Calculated properties

Compound  Space group  System  measured  Theory  Computed electronic band gap [eV]
monoclinic GaAlS2Se  Cm  uniaxial [010] strain of -2.4%  -  DD-PBE0  3.11
rhombohedral MnRu2Ga  R-3m  -  -  PBEsol+DMFT  0.00
WC-type ruthenium monoboride  -  biaxially strained by -1% in the (10-10) plane  -  HSE06  0.00
LiNbO3-type magnesium titanate  -  uniaxial [11-20] strain of +1%  unstrained MgTiO3 (geikielite, R-3): band gap 3.7 eV  r2SCAN  3.88
wurtzite zinc telluride  P6_3mc  biaxially strained by +2% in the (11-20) plane  ZnTe (P63mc): band gap 2.3 eV (nanostructure, micro-photoluminescence of single nanowires at room temperature)  PBEsol+D3(BJ)  1.19
manganese aluminum boride MAB phase  -  uniaxial [100] strain of +2%  unstrained Mn2AlB2 (Cmmm): band gap 0 eV (metallic, no gap)  HSE06  0.00
trigonal ScGa4AlN6  P3m1  -  -  DD-RSH-CAM  3.77
Li2Cu  P4/mmm  -  -  optB86b-vdW  0.00
tetragonal FeNiCu2  P4mm  -  -  PBEsol+DMFT  0.00
tetragonal VCo3Al2  P4/mmm  uniaxial [001] strain of -1.2%  -  HSE06  0.00
Tl2ZrCl4IBr  Cm  -  -  HSE06  3.50
tetragonal Ca2MgCrO6  I4/m  -  -  HSE06  1.71